First-principles data

According to HSE06@PBE, Ta2O5 in Cm, #8 (+0.75% shear deformation between [001] and [010]) has a theoretical band gap of 5.06 eV. When unstrained Ta2O5 (phase not stated) is measured, the band gap is 4.0 eV (approximate).

At the PBEsol level, H4FeO2Cl2 in C2/m (+0.5% biaxial strain in the (010) plane) shows a theoretical band gap of 0.00 eV.

According to r2SCAN, Sn4CuFe6 in R-3m, #166 has a theoretical band gap of 0.00 eV.

According to HSE06@PBE, CaSO4 in F-43m, #216 (+1% [001] uniaxial strain, lateral dimensions fixed) has a theoretical band gap of 6.66 eV.

At the GW (G₀W₀@LDA) level, rock-salt AgCl in Fm-3m, #225 (+2% (001) biaxial strain, out-of-plane dimension fixed) shows a theoretical band gap of 2.35 eV. In experiments on unstrained AgCl (Fm-3m), the band gap is 3.25 eV (indirect).

According to HSE06, Mg2YbSb2 in P-3m1, #164 (remark: 4f levels left out) has a theoretical band gap of 1.16 eV.

According to HSE06, wurtzite GaP in P63mc, #186 has a theoretical band gap of 2.02 eV. As measured, GaP (P63mc) has a band gap of 2.19 eV (nanostructure, film, 10 K, photoluminescence excitation).

According to GW (G₀W₀@PBE), O1-NiO2 in P-3m1 (+1.5% biaxial strain in the (0001) plane) has a theoretical band gap of 1.40 eV.

According to PBE0@PBE, AlGa2Sb3 in P3m1, #156 has a theoretical band gap of 1.60 eV.

At the PBE level, Ni2PrSi2 in I4/mmm, #139 shows a theoretical band gap of 0.00 eV.

According to GW (G₀W₀@PBE), Al2GaInN4 in P-42m, #111 has a theoretical band gap of 2.85 eV.

According to HSE06@PBE, orthorhombic MgSiN2 in Pna21, #33 has a theoretical band gap of 5.50 eV. When MgSiN2 (Pna21) is measured, the band gap is 5.6 eV (X-ray emission and absorption).